LiRhZr2S6 [R-3]; r2SCAN meta-GGA; theoretical density: 3.89 g/cc; energy above the convex hull of competing phases: 50 meV/atom; atomization energy per atom: 5.04 eV per atom
cubic CsHgCl3 [Pm-3m]; HSE06 hybrid DFT; calculated lowest direct bandgap: 2.01 eV
CoBC$_{4}$N$_{4}$ [C2/c]; GGA-PBEsol; theoretical density: 2.25 g/cc
Hf$_{8}$Fe$_{11}$Co$_{4}$Zn [C2/m]; r2SCAN meta-GGA; V/N: 14.4 Å³/atom
UVS$_{3}$ [Pnma]; r2SCAN meta-GGA; theoretical density: 6.49 g/cc
CdNi4Mn7F24 [P312]; r2SCAN+U; V/N: 12.4 Å³/atom
TiVSb [I4/mmm]; GGA-PBE; bulk modulus B: 117 GPa
VOF$_{2}$·H$_{2}$O [Pc], bands: r2scan; r2SCAN meta-GGA; bandwidth of the frontier d states: 0.79 eV; largest transfer integral within the frontier d-band manifold: 0.105 eV; dimensionality of the strong-hopping network: 2; energy spread of the frontier d-orbital levels: 0.00 eV
Ba2FeRuO6 [Fm-3m], double counting: following, kelvin: 600; PBEsol+DMFT at 600 K, paramagnetic; DMFT band gap in the paramagnetic phase: 1.1 eV; DMFT long-time local moment along one axis in the paramagnetic state, maximum over sites: 4.6 μ_B; highest DMFT-calculated instantaneous local moment along the quantization axis: 4.68 μ_B
Li$_{3}$Ga$_{2}$H$_{8}$(BH$_{4}$) [C2]; derived from the RPA on formation and cohesion (on PBEsol's orbitals); E$_{form}$(RPA) normalised by the number of H atoms: -0.27 eV
ScBeSi [P63/mmc]; r2SCAN meta-GGA; bulk modulus B: 105 GPa
V$_{2}$O$_{5}$ [I4$_{1}$]; r2SCAN meta-GGA; V/N: 24.0 Å³/atom [measured: V2O5 (Pmmn): volume = 12.91 Å³/atom (diffraction)]
TiS$_{3}$ [P2$_{1}$/m]; r2SCAN+rVV10; exothermicity of the O$_{2}$ uptake reaction: 5.50 eV per molecule; relative mass taken up as O$_{2}$ in the first step: 22.2 %
Cu2Hg3S2Cl6 [P-1]; r2SCAN+rVV10; theoretical density: 5.07 g/cc; energy above the convex hull of competing phases: 55 meV/atom; atomization energy per atom: 2.50 eV per atom
LiBaP [P6$_{3}$/mmc]; r2SCAN meta-GGA; theoretical density: 3.78 g/cc; energy above the convex hull of competing phases: -40 meV/atom; atomization energy per atom: 3.44 eV per atom
CsCu$_{2}$F$_{7}$ [Cmmm]; r2SCAN meta-GGA; E$_{form}$: -1.98 eV per atom
L-SbOF [Pnma]; r2SCAN meta-GGA; E$_{form}$: -1.91 eV per atom
Th$_{2}$Si [I4/mcm]; r2SCAN meta-GGA; bulk modulus B: 82 GPa
Ca$_{2}$AuO$_{2}$Br [R$\bar{3}$m]; HSE06 hybrid DFT; calculated band gap: 4.07 eV
RbFeCl4 [P21/m]; r2SCAN+U+rVV10; E$_{form}$: -1.50 eV per atom
NaGeAsO$_{5}$ [P1]; the RPA on the volume (on PBEsol's orbitals); RPA atomic volume: 11.00 Å³/atom
MnScO3 [P63/mmc]; r2SCAN+U (remark: the magnetic order is undecided); largest site-resolved magnetic moment: 3.21 μ_B; magnetic polarization J: 0.00 T [measured: MnScO3 (hexagonal YMnO3 type, P63cm): ordered moment = 4 μB (for Mn, approximate, neutron diffraction)]
Ca$_{3}$PI$_{3}$ [Pm$\bar{3}$m]; r2SCAN+rVV10; E$_{form}$: -1.64 eV per atom
KInAt$_{4}$ [Pnna]; r2SCAN meta-GGA; theoretical density: 5.60 g/cc; energy above the convex hull of competing phases: -33 meV/atom
Eu$_{3}$Ga$_{2}$ [C2/c]; r2SCAN meta-GGA; E$_{form}$: -0.47 eV per atom
FeW$_{4}$N$_{6}$ [P$\bar{3}$m1]; r2SCAN meta-GGA; theoretical density: 12.54 g/cc; energy above the convex hull of competing phases: 207 meV/atom; atomization energy per atom: 6.24 eV per atom; N(E$_{F}$): 0.31 per eV per atom
Sr$_{2}$NbMoO$_{6}$ [I4/m]; HSE06+D3; calculated lowest direct bandgap: 1.69 eV; theoretical density: 6.07 g/cc
Cs$_{2}$MgHgF$_{6}$ [P$\bar{3}$m1]; r2SCAN+rVV10; E$_{form}$: -2.85 eV per atom
WCo$_{2}$Ir$_{4}$Ga [P4/mmm], no spin; r2SCAN meta-GGA; modulus of elasticity in shear: 160 GPa; tensile modulus: 409 GPa
MnTaO$_{3}$F [C2/m]; r2SCAN+U; calculated band gap: 2.54 eV
PtF$_{2}$ [Pbca]; r2SCAN meta-GGA; net magnetic moment μ: 0.00 μ_B/atom
RbAuSe$_{3}$ [C2/c]; r2SCAN+rVV10; V/N: 29.6 Å³/atom